Computed values

compound	symmetry	case	lab value	functional	calculated smallest direct gap [eV]
hexagonal HSeY	P6̄m2, hexagonal	-	-	HSE06@PBE	2.842
orthorhombic Pb₅S₃Se₂	Immm, orthorhombic	-	-	HSEsol	0.796
monoclinic AlInN₆Sc₄	C2/m, monoclinic	-	-	HSEsol	2.779
alumina (Al₂O₃)	-	(0001)-oriented film, about 9 Å thick	-	PBE0@PBE	7.323
trigonal Cd₂MgS₃	P3m1, trigonal	(112̄0) slab, 4.1 Å film	-	HSE06@PBE	3.488
α-cristobalite silica	P4₁2₁2, tetragonal	(100) slab, 10.2 Å film	bulk SiO2 (P42/mnm): optical gap = 8.75 eV (single crystal, 290 K, optical absorption threshold)	HSE06@PBE	4.138
2H-SSeW	P6₃mc, hexagonal	-	SSeW (alloy, P63/mmc): optical gap = 1.77 eV (1 layer, micro-photoluminescence peak)	rSCAN	1.828
B1 rubidium bromide	-	(001) slab, 13.6 Å film	bulk RbBr (rocksalt, Fm-3m): band gap = 7.4 eV	HSE	5.346
trigonal HfIn₂MgO₆	P3̄m1, trigonal	(112̄0) slab, 5.2 Å film	-	r²SCAN	2.244
tetragonal HZO (HfZrO₄)	I4₁/a, tetragonal	(110) slab, 5.4 Å film	-	PBE0@PBE	5.495
orthorhombic AsIn₅P₄	Imm2, orthorhombic	(100) slab, 6.4 Å film	-	HSE06@PBE	1.424
Mo2S3Se	Pmn21	sheet, 1 layer	-	HSE06@PBE	2.279
trigonal AsBiGaIn	P3m1, trigonal	(112̄0) slab, 8.7 Å film	-	HSE03	1.148
trigonal HfLi₂N₂	P3̄m1, trigonal	(101̄1) slab, 10.0 Å film	-	PBE0@PBE	3.044
monoclinic GeSiSn₂	C2/m, monoclinic	(110) slab, 12.2 Å film, hydrogen-capped	-	revPBE	0.878
orthorhombic AlAs₂In₂N	Imm2, orthorhombic	(100) slab, 3.8 Å film	-	GGA-PBEsol	0.743
paraguanajuatite (bismuth selenide)	-	two-dimensional crystal, 1 layer	Bi2Se3 (tetradymite-type layered, R-3m): optical gap = 0.63 eV (few layers, film, 3 layers, optical absorption)	rSCAN	1.538
monoclinic AlGaIn₄N₆	Cm, monoclinic	(010) slab, 5.1 Å film	-	PBE0@PBE	1.978
monoclinic As₂Ga₃InP₂	Cm, monoclinic	-	-	GGA-PBEsol	0.662
monoclinic Mg₅O₇Zn₂	C2/m, monoclinic	(001) slab, 13.2 Å film	-	r²SCAN	3.236
monoclinic GeS₂Se₂Sn	Pm, monoclinic	-	-	HSE	1.037
trigonal In₃NP₂	P3m1, trigonal	(112̄0) slab, 5.9 Å film	-	r2SCAN+D4	0.976
monoclinic zirconia	-	(010) slab, 7.8 Å film	bulk ZrO2 (monoclinic, P21/c): smallest direct gap = 5.3 eV (electron energy loss spectroscopy)	r2SCAN+rVV10	2.487
monoclinic hafnium diselenide (HfSe₂)	P2₁/c, monoclinic	-	HfSe2 (1T, P-3m1): smallest direct gap = 2.02 eV (reflectivity)	GGA-PBE	0.865